{"formula": "TaYN2O", "sg": "P4mm, no. 99", "case": "at a pressure of 10 GPa", "xc": "HSE12s+SOC", "calculated VBM–CBM gap [eV]": 1.7, "experiment": "TaYN2O (alloy, Pnma) at ambient pressure: band gap = 2.1 eV (diffuse reflectance)"}